DFT results

AlIn3O6 (P-6m2, no. 187) (+0.8% strain applied along the [11-20] axis) was studied in HSE06, where its volume equals 12.2 Å³/atom. AgLaZnIn2 (I4mm) was studied in vdW-DF3-opt1, where its volume equals 22.9 Å³/atom. Within OFR2, AgSeO4 (P-1, no. 2) is found to have a volume of 15.0 Å³/atom. Within EAM (force field), Cu4Au2Pt (I4/mmm, no. 139) (remark: doubtful: it relaxed to a cell whose proportions differ from the given one's by over 8%) is found to have a volume of 14.9 Å³/atom. HfSSe (P3m1, no. 156) (biaxial ε∥ = -1.6%, (0001) plane) was studied in r2SCAN+D3(BJ), where its volume equals 23.2 Å³/atom. Within PET-MAD-S 1.6 (machine-learned potential), ZnAgYLa (P4mm, no. 99) is found to have a volume of 25.0 Å³/atom. Experimentally, WNi4 (I4/m) has a volume of 11.67 Å³/atom (diffraction). D1a WNi4 was studied in HSE06, where its volume equals 11.3 Å³/atom. Within HSE06, Cd4HgSeTe4 (I-4m2) is found to have a volume of 34.0 Å³/atom. Within HSE06+D3(BJ), As4SOSe4 (Cm, no. 8) is found to have a volume of 21.4 Å³/atom. Within r2SCAN+rVV10, Hg5Se4Te (R3m, no. 160) is found to have a volume of 30.1 Å³/atom. Co6Ti4MgLu (I4/mmm, no. 139) was studied in r²SCAN (remark: doubtful), where its volume equals 14.1 Å³/atom. Within GAM, Mg2STe (P3m1, no. 156) is found to have a volume of 28.7 Å³/atom. B3NP2 (Imm2) (-3% uniaxial strain along [010]) was studied in PBEsol, where its volume equals 9.3 Å³/atom. Al3NiTi2 (R-3m, no. 166) was studied in PET-OMat-S (machine-learned potential), where its volume equals 15.0 Å³/atom. Experiment gives InLiCs2Cl6 (R-3m) a volume of 28.02 Å³/atom (diffraction). Within r2SCAN+D3(BJ)-ATM, InLiCs2Cl6 (P-3m1, no. 164) is found to have a volume of 28.3 Å³/atom. CdSbP (P3m1) was studied in rVV10, where its volume equals 24.9 Å³/atom.